Calculated properties

crystal & space group & experimental value & theory & mean atomic volume [Å³/atom] \\
\hline
In₂GeS & I4̄2d & - & r2SCAN+rVV10 & 27.4 \\
CuGaAl4Se8 & P-42m & - & r2SCAN meta-GGA & 23.8 \\
Sr2Pd & Pnma & - & r2SCAN meta-GGA & 32.7 \\
HfCo₄Ni & F4̄3m & - & r2SCAN meta-GGA & 12.4 \\
Mn₅Pd₆Cu & Immm & - & r2SCAN meta-GGA & 14.5 \\
NH₄V(HPO₃)₂ & Cmc2₁ & - & r2SCAN+U+rVV10 & 9.6 \\
Sc₂Hf₂C₃ & C2/m & - & r2SCAN meta-GGA & 14.6 \\
Ba₂UMg₂As₄ & C2/m & - & r2SCAN+rVV10 & 27.5 \\
Ba₂Cu₇(AsO₄)₆ & P1̄ & volume 12.82 Å³/atom (diffraction) & r2SCAN+U & 12.9 \\
Cd₂Fe₃O₈ & C2 & - & r2SCAN+U & 11.6 \\
Mn₃FeSi₄ & R3 & - & r2SCAN meta-GGA & 11.6 \\
ScRh₄ZnIn₂ & P4/mmm & - & r2SCAN meta-GGA & 15.6 \\
Au₅Zn & P4/mmm & - & r2SCAN meta-GGA & 16.9 \\
ScIn₈ & I4/mmm & - & r2SCAN meta-GGA & 24.8 \\
BaSr₂Pd₉ & R3̄m & - & r2SCAN meta-GGA & 19.7 \\
BiCrBO₅ & C2/c & - & r2SCAN+U & 10.3 \\
LaAuSe & P4/nmm & - & r2SCAN+rVV10 & 25.3 \\
Y6Al3S14 & P3 & - & r2SCAN meta-GGA & 21.2 \\
CsMnScSe₃ & Cmcm & - & r2SCAN+rVV10 & 28.0 \\
Ca(SH)Br & P6₃mc & - & r2SCAN+rVV10 & 24.4 \\
TiPdZn & I4mm & - & r2SCAN meta-GGA & 14.9 \\
C11H14AuCl4NOS & P-1 & - & r2SCAN+rVV10 & 11.7 \\
Ra₃GaO₅ & I4/mcm & - & r2SCAN meta-GGA & 18.6 \\
Ba₂Pd₅Pt₅ & Pmmm & - & r2SCAN meta-GGA & 19.2 \\